{"formula": "Ca3MgCdO5", "sg": "P3m1", "xc": "r2SCAN meta-GGA", "density [g/cc]": 4.13, "energy above the convex hull of competing phases [meV atom⁻¹]": 139, "energy of cohesion [eV/atom]": 4.97}
{"formula": "GeO2", "sg": "Pbca, no. 61", "xc": "r2SCAN meta-GGA", "calculated min. direct gap [eV]": 2.81, "measured": "GeO2 (rutile, P42/mnm): band gap = 4.68 eV (10 K, optical absorption)"}
{"formula": "Pd4In3Ga", "sg": "P31", "xc": "r2SCAN meta-GGA", "density [g/cc]": 10.16, "energy above the convex hull of competing phases [meV atom⁻¹]": 20, "energy of cohesion [eV/atom]": 3.87, "density of states at the Fermi level [per eV per atom]": 0.31}
{"formula": "Ca3Zr5O13", "sg": "P-1", "xc": "r2SCAN meta-GGA", "heat of formation [eV/atom]": -3.56}
{"formula": "Li2YSiN3", "sg": "C2/m, no. 12", "xc": "r2SCAN meta-GGA", "V/N [Å3/atom]": 11.7}
{"formula": "cobalt platinum silicide (Co5Pt6Si)", "sg": "P-3m1, no. 164", "xc": "r2SCAN meta-GGA", "density [g/cc]": 15.34, "energy above the convex hull of competing phases [meV atom⁻¹]": 126, "energy of cohesion [eV/atom]": 5.37, "density of states at the Fermi level [per eV per atom]": 0.57}
{"formula": "Ca2C3", "sg": "I-43d", "xc": "r2SCAN meta-GGA", "density [g/cc]": 2.55, "energy above the convex hull of competing phases [meV atom⁻¹]": 146, "energy of cohesion [eV/atom]": 5.54, "density of states at the Fermi level [per eV per atom]": 0.28}
{"formula": "hafnium gallium arsenide (Hf2GaAs3)", "sg": "P-4m2, no. 115", "case": "(001) face", "xc": "r2SCAN meta-GGA", "remark": "on (001), C next to Hf, H to As and Hf", "r2SCAN activation energy for CH4 dissociation from the gas phase [eV]": 2.1, "energy of the CH4 dissociation transition state with the r2SCAN functional [eV]": 2.10}